Computed values

LaCrGe3 (space group P63/mmc), ferromagnetic (0001) planes stacked antiferromagnetically / GGA-PBE / net magnetic moment: 0.00 μB/atom; vs experiment: LaCrGe3 (hexagonal, P63/mmc): saturation moment per atom 0.25 μB
Fe5Pt2Ni4Ag (space group Pmm2), +2.25% [010]/[001] shear strain / vdW-DF2 / net magnetic moment: 1.39 μB/atom
EuIr12B6 (space group R-3m) / PBE+U / net magnetic moment: 0.36 μB/atom
Mn2NiGaN (space group P4/mmm) / BLYP / net magnetic moment: 0.81 μB/atom